Compound; Symmetry; System; Method; Volume [Å³/atom]; lab value
Ga3P2As; P-4m2; -; PBEsol+D3(BJ); 20.9; -
NaAgAu2O2; Cmme; 1/1 SL; SevenNet-l3i5 (machine-learned potential); 19.0; -
AlFeCo2; P4/mmm; -; DFT (PBEsol); 11.1; -
Pb3CdSe2S2; R3m; 2/2 SL; DFT (PBE); 27.2; -
diamond cubic Si; -; -; PET-OMat-S (machine-learned potential); 20.4; volume = 20.02 Å³/atom (298 K, diffraction)
ordered Zr0.5Ti0.5Si0.5Ge0.5; P2_1; 2/2 SL; PW91; 17.1; -
Na2BiSbS3Se; Imm2; 1/1 SL; DFT (PBE); 24.1; -
fcc Pt; -; -; DFT (LDA); 14.7; volume = 15.09 Å³/atom (diffraction)
ordered Al0.25In0.25Ga0.5As; P-4m2; 2/2 SL; DFT (PBEsol); 24.1; -
ordered Sn0.5Ge0.5Se; Cm; -; CHGNet 0.3.0 (machine-learned potential); 26.3; -
ordered K2AgAs0.5P0.5; Amm2; 1/1 SL; DFT (PBE); 29.9; -
In2Ga4AsPSb4; P3m1; 2/2 SL; PBE+D3; 29.1; -
alpha-Zr; P63/mmc; -; PET-OMAD-S (machine-learned potential); 22.5; volume = 23.28 Å³/atom (diffraction)
AgPt; Pmmn; 4 + 4 superlattice; DFT (PBE); 16.5; -
ordered In0.5Ga0.5S0.25Se0.75; P3m1; -; PBE+D3(BJ); 26.0; -
CaAlIn; Imma; 1/1 SL; PET-OMat-S (machine-learned potential); 24.5; -
ZrSnS3Te; P2; 2/2 SL; PET-OMAD-S (machine-learned potential); 30.5; -
V4Ga2PN; P-3m1; 1/1 SL; DFT (PBE); 13.3; -
ordered Ga0.5Al0.5As0.5P0.5; Pmm2; 1/1 SL; DFT (PBEsol); 21.5; -
HgAs2; I4_122; -; PET-OMAD-S (machine-learned potential); 25.4; -
Y2TlInO2Se2; Pmm2; 2/2 SL; MACE-MPA-0 (machine-learned potential); 29.5; -
SnSb; P6/mmm; 1/1 SL; SevenNet-0 (machine-learned potential); 28.9; SnSb (Fm-3m): volume = 28.79 Å³/atom (diffraction)
Sc2AlBP4; Pm; -; RPBE; 20.1; -
AgCuIn2S4; I-4; -; DFT (PBE); 23.4; -